At the PBEsol level, AgAlCu$_{2}$ [I-4m2] (remark: without LO-TO splitting) shows a highest optical phonon frequency at Γ of 268 cm⁻¹. At the PBEsol level, Zr6AuSn [Pm-3] (remark: without LO-TO splitting) shows a highest optical phonon frequency at Γ of 254 cm⁻¹. In the lab, unstrained LaNbO4 (monoclinic fergusonite, C2/c) shows a highest zone-centre phonon of 803.4 cm⁻¹ (powder, 300 K, Raman spectroscopy). According to r²SCAN, fergusonite lanthanum orthoniobate [C2/c] (biaxially strained by -2% in the (010) plane) (remark: without LO-TO splitting) has a highest optical phonon frequency at Γ of 813 cm⁻¹. At the PET-OMAD-S (machine-learned potential) level, ScZnAlO4 [R3m] (remark: without LO-TO splitting) shows a highest optical phonon frequency at Γ of 685 cm⁻¹. According to PBEsol, Co$_{2}$VZn [Fm-3m] (remark: without LO-TO splitting) has a highest optical phonon frequency at Γ of 263 cm⁻¹. According to PBEsol, Ca$_{6}$O$_{2}$Se$_{3}$ [C2/m] (+1% biaxial strain in (001), no Poisson relaxation) (remark: without LO-TO splitting) has a highest optical phonon frequency at Γ of 295 cm⁻¹. At the PET-OMAD-S (machine-learned potential) level, AlC$_{4}$HfNb$_{2}$ [Pmmm] (remark: without LO-TO splitting) shows a highest optical phonon frequency at Γ of 697 cm⁻¹. According to PET-MAD-S 1.6 (machine-learned potential), Cd$_{3}$O$_{4}$Sr [Pm-3m] (fixed Cd$_{3}$HgO$_{4}$ cell) (remark: without LO-TO splitting) has a highest optical phonon frequency at Γ of 480 cm⁻¹. At the HSE06 level, LaLiMgPd$_{2}$ [I-4m2] (uniaxial [100] strain of +0.8%) (remark: without LO-TO splitting) shows a highest optical phonon frequency at Γ of 369 cm⁻¹. At the PBEsol level, ordered Sn$_{0.25}$Si$_{0.25}$Ge$_{0.5}$ [Pmm2] (remark: without LO-TO splitting) shows a highest optical phonon frequency at Γ of 355 cm⁻¹. At the HSE06 level, ordered AlAs$_{0.5}$P$_{0.25}$Sb$_{0.25}$ [I-4] (fixed Ga$_{4}$As$_{2}$PSb cell) (remark: without LO-TO splitting) shows a highest optical phonon frequency at Γ of 400 cm⁻¹. At the r²SCAN level, BaCuLaO$_{4}$ [I4mm] (biaxially strained by +2% in the (001) plane) (remark: without LO-TO splitting) shows a highest optical phonon frequency at Γ of 512 cm⁻¹. According to BEEF-vdW, HgCdSSe [P63mc] (remark: without LO-TO splitting) has a highest optical phonon frequency at Γ of 255 cm⁻¹. According to rVV10, WReS3Se [P3m1, #156] (remark: without LO-TO splitting) has a highest optical phonon frequency at Γ of 410 cm⁻¹. At the PET-OMAD-S (machine-learned potential) level, Cu$_{2}$HgSe$_{3}$SnTe [Cm] (biaxially strained by -1% in the (010) plane) (remark: without LO-TO splitting) shows a highest optical phonon frequency at Γ of 218 cm⁻¹. At the MACE-MPA-0 (machine-learned potential) level, Li2InGaSe4 [I-4] (remark: without LO-TO splitting) shows a highest optical phonon frequency at Γ of 343 cm⁻¹. According to AM05, Ti2Rh [I4/mmm] (remark: without LO-TO splitting) has a highest optical phonon frequency at Γ of 348 cm⁻¹. As measured, unstrained InNbO4 (P2/c) has a highest zone-centre phonon of 817 cm⁻¹ (powder, Raman spectroscopy). At the r²SCAN level, wolframite-type indium orthoniobate (strained +4.5% in shear between [100] and [010]) (remark: without LO-TO splitting) shows a highest optical phonon frequency at Γ of 811 cm⁻¹. At the r²SCAN level, Pb3Sn3SeS5 [Cm] (-1.5% biaxial strain in the (100) plane) (remark: without LO-TO splitting) shows a highest optical phonon frequency at Γ of 238 cm⁻¹. According to vdW-DF3-opt2, HfAuLi2 [F-43m] (on the lattice of HfAuZn2) (remark: without LO-TO splitting) has a highest optical phonon frequency at Γ of 391 cm⁻¹. At the PBEsol level, CGe$_{3}$Si$_{2}$SnZr [Cm] (remark: without LO-TO splitting) shows a highest optical phonon frequency at Γ of 708 cm⁻¹. At the PBEsol level, CdPb$_{4}$STe$_{4}$ [R-3m] (uniaxial [1-100] strain of +3%) (remark: without LO-TO splitting) shows a highest optical phonon frequency at Γ of 183 cm⁻¹. According to PBEsol, Y2PtAu [Amm2] (remark: without LO-TO splitting) has a highest optical phonon frequency at Γ of 174 cm⁻¹. According to PBEsol, Cs$_{2}$NaSe$_{4}$Ta [I-42m] (remark: without LO-TO splitting) has a highest optical phonon frequency at Γ of 271 cm⁻¹. At the HSE06 level, MgMnO$_{6}$Te [P312] (remark: not the ground state; without LO-TO splitting) shows a highest optical phonon frequency at Γ of 725 cm⁻¹. According to HISS, FePb [P6/mmm] (remark: without LO-TO splitting) has a highest optical phonon frequency at Γ of 222 cm⁻¹. According to r²SCAN, Ag2O3 [Fdd2] (remark: without LO-TO splitting) has a highest optical phonon frequency at Γ of 578 cm⁻¹. According to MACE-MPA-0+D3(BJ) (machine-learned potential), CaO$_{6}$SrTeZn [Cm] (remark: without LO-TO splitting) has a highest optical phonon frequency at Γ of 708 cm⁻¹. At the PBEsol level, CGa$_{2}$Nb$_{6}$ [P4/mmm] (remark: without LO-TO splitting) shows a highest optical phonon frequency at Γ of 718 cm⁻¹. At the rVV10 level, BiPSe$_{3}$ [R3m] (at 3 GPa) (remark: without LO-TO splitting) shows a highest optical phonon frequency at Γ of 274 cm⁻¹. At the optB88-vdW level, cubic perovskite rubidium calcium tribromide (remark: without LO-TO splitting) shows a highest optical phonon frequency at Γ of 221 cm⁻¹. According to PBEsol, ordered Zn$_{0.5}$Cd$_{0.25}$Hg$_{0.25}$S$_{0.75}$Se$_{0.25}$ [Amm2] (biaxially strained by +0.75% in the (100) plane) (remark: without LO-TO splitting) has a highest optical phonon frequency at Γ of 296 cm⁻¹.